MnAlSb₂O₆ (P1, #1)
functional: r2SCAN+rVV10
rigidity modulus: 29 GPa
tensile modulus: 71 GPa

Sr₄PS₂Cl (Cmmm, #65)
functional: HSE06
calculated band gap: 2.20 eV

RbSrBi intermetallic (P6̄2m, #189)
functional: r2SCAN+rVV10
compression modulus: 21 GPa

CsBiO₂ (cesium bismuth oxide) (C2/c, #15)
functional: HSE06
calculated band gap: 3.35 eV

Ti2NbAl (Cmcm)
functional: r2SCAN
cell volume per atom: 16.8 Å3/atom

gallium(I) iodide (GaI) (Cmcm, #63)
functional: r2SCAN
magnetic moment per atom: 0.00 μB per atom

BaCu2Cd(CN)6 (C2/m)
functional: r2SCAN
ρ: 2.80 g/cm³
formation energy with respect to competing phases: 327 meV/atom
cohesive energy of the solid: 5.25 eV atom⁻¹

KBaAg₂Te₄ (potassium barium silver telluride) (P4mm, #99)
functional: r2SCAN+rVV10
compression modulus: 33 GPa

MgNi₂H₅ (magnesium nickel hydride) (Cmmm, #65)
functional: the learned potential PET-OMATPES, at its own relaxed structure and not DFT's
mean atomic volume of the MLFF-optimized structure: 6.97 Å3/atom
MLFF-predicted E_form after MLFF relaxation: -0.146 eV atom⁻¹
machine-learned force field energy above the hull of competing phases at MLFF-optimised geometries: 3 meV/atom

HfMn₆Ga₂Ge₄ (hafnium manganese gallium germanide) (P6/mmm, #191)
functional: PBE
magnetic moment per atom: 0.86 μB per atom

KPd₃O₆ (potassium palladium oxide) (C222₁, #20)
functional: PBE
E_form: -0.36 eV atom⁻¹

ScNi₂B₂ (scandium nickel boride) (I4/mmm, #139)
functional: r2SCAN
remark: the magnetic order is undecided
maximum magnetic moment on an individual atom: 0.12 Bohr magnetons
saturation magnetisation μ_0M_s: 0.07 T
spin polarization ratio at the Fermi energy (absolute value): 13 %
energy gain of the FM state over the most stable alternative spin configuration: 1 meV per magnetic atom

pyroxene CaMnGe₂O₆
functional: r2SCAN
calculated smallest direct band-gap energy Eg,dir: 1.53 eV

TiBH (P6₃/mmc, #194)
functional: PBE
E_form: -0.77 eV atom⁻¹

NbTeSe (P3m1)
functional: r2SCAN+D4
E_form: -0.73 eV atom⁻¹

Y₂ScIn₃ intermetallic (P4/mmm, #123)
functional: PBE
E_form: -0.48 eV atom⁻¹

potassium hexabromostannate(IV) (K₂SnBr₆) (P2₁, #4)
functional: HSE06
calculated smallest direct band-gap energy Eg,dir: 2.84 eV

BeSeO4 (I-4)
functional: r2SCAN
cell volume per atom: 12.9 Å3/atom

Pb₂ZnF₆ (lead zinc fluoride) (Cmce, #64)
functional: HSE06
cell volume per atom: 14.0 Å3/atom

Cs₂GeI₃Cl₃ (R3m, #160)
functional: HSE06
calculated band gap: 1.49 eV

MnTcI3Br3 (P3)
functional: r2SCAN+U
magnetic moment per atom: 0.00 μB per atom

chromium disulfide (CrS₂) (Pnnm, #58)
functional: PBE
cell volume per atom: 16.1 Å3/atom

BeSiO₃ (Aem2, #39), gap: G0W0, wavelength: 160, thickness: 500
functional: r2SCAN
calculated Kane energy parameter of the lowest vertical band-to-band transition: 0.00 eV

Ca₂LaH₇ (calcium lanthanum hydride) (P3m1, #156)
functional: r2SCAN with spin-orbit coupling
r2SCAN+SOC band gap: 0.80 eV

KBaLaWO₆ (F4̄3m, #216)
functional: r2SCAN
magnetic moment per atom: 0.00 μB per atom

AlSbTe (Ima2, #46)
functional: r2SCANh
cell volume per atom: 43.0 Å3/atom

monopotassium sulfate (KHSO₄) (P2₁, #4)
functional: HSE06
calculated smallest direct band-gap energy Eg,dir: 7.67 eV

Lu₂Hf₄O₁₁ (lutetium hafnium oxide) (Cm, #8)
functional: HSE06
calculated smallest direct band-gap energy Eg,dir: 6.28 eV
ρ: 10.22 g/cm³
formation energy with respect to competing phases: 4 meV/atom

BaMg₂Sb₂ (barium magnesium antimonide) (P3̄m1, #164)
functional: r2SCAN
cell volume per atom: 32.6 Å3/atom
lab value: volume = 31.92 Å³/atom (diffraction)

CuCrF6 (P2/c)
functional: r2SCAN+U
cell volume per atom: 11.1 Å3/atom

Cs₂Na₂Al₃Cl₁₃ (cesium sodium aluminum chloride) (P1, #1)
functional: r2SCAN+rVV10
ρ: 2.52 g/cm³
cohesive energy of the solid: 3.66 eV atom⁻¹

PtIrF8 (P21)
functional: PBE
maximum magnetic moment on an individual atom: 1.12 Bohr magnetons
saturation magnetisation μ_0M_s: 0.00 T
energy gain of the FM state over the most stable alternative spin configuration: -4 meV per magnetic atom